Simulation summary

Crystal & Space group & Case & Functional & Remark & Result & lab value \\
\hline
BaPbO$_3$ & Imma, No. 74 & - & PBE & - & cell volume per atom 16.4 A^3/atom & volume = 15.44 Å³/atom (diffraction) \\
tetragonal Sn$_2$YRbO$_6$ & I$\bar{4}$2m & on the lattice of CsYSn2O6 & PBEsol & - & mean distance to the closest neighbouring atom 2.189 Å; average nearest-neighbor distance at the 12-coordinate Rb site 2.922 Å & - \\
In$_2$Al$_5$ & R$\bar{3}$m, No. 166 & - & PBE & - & cell length a 3.079 Å; cell length c 50.70 Å; ρ 4.363 g cm⁻³; mean distance to the closest neighbouring atom 2.891 Å; minimum first-shell distance around In 3.079 Å; distance from In to its farthest first-shell neighbor 3.146 Å & - \\
NaAsF$_6$ & Fm$\bar{3}$m, No. 225 & - & PBE & - & bulk modulus B 24 GPa & - \\
Sc$_2$Ge$_2$Te$_5$ & P$\bar{3}$m1, No. 164 & P$\bar{3}$m1 configuration, 0% heteroatomic pairs & r2SCAN & doubtful: it includes the strain energy of another functional's geometry & ΔH$_f$ -0.67 eV/atom & - \\
Mg$_5$Zn$_3$Se$_6$Te$_2$ & P1, No. 1 & P1 configuration, 58% heteroatomic pairs & PBE0@PBE & - & calculated VBM–CBM gap 3.32 eV & - \\
HfZr3 & P63/mmc & +0.8% biaxial strain in the (0001) plane & PBEsol & - & cell length a 6.405 Å; cell length c 5.058 Å; ρ 8.357 g cm⁻³; mean distance to the closest neighbouring atom 3.129 Å; minimum first-shell distance around Zr 3.129 Å; distance from Zr to its farthest first-shell neighbor 3.213 Å & - \\
HfTiVN$_3$ & P3m1, No. 156 & - & PBE & doubtful & density of states N(E) averaged over approximately E$_F$ ± 0.2 eV 0.511 states/eV per atom & - \\
CsPbF$_3$ & Pm$\bar{3}$m, No. 221 & with the lattice vectors of CsCaF$_3$ & r²SCAN+D3(BJ) & doubtful & orientationally averaged effective hole mass (harmonic average) 0.237 m0 & - \\
Ni$_2$In$_2$Bi & P3m1, No. 156 & - & PBE & - & cell length a 4.428 Å; cell length c 11.83 Å; ρ 9.192 g cm⁻³; mean distance to the closest neighbouring atom 2.692 Å & - \\
ZnTe & F$\bar{4}$3m, No. 216 & external pressure of 4 GPa & PBE & - & cell length a 6.024 Å; ρ 5.863 g cm⁻³; mean distance to the closest neighbouring atom 2.609 Å; minimum first-shell distance around Zn 2.609 Å; distance from Zn to its farthest first-shell neighbor 2.609 Å; volumetric strain -7.387 % & ZnTe (F-43m) at ambient pressure: a = 6.101 Å (powder, X-ray diffraction); ZnTe (zincblende, F-43m) at ambient pressure: density = 5.64 g/cm³ \\
RbAsF6 & R-3 & - & PBE & - & calculated VBM–CBM gap 4.93 eV & - \\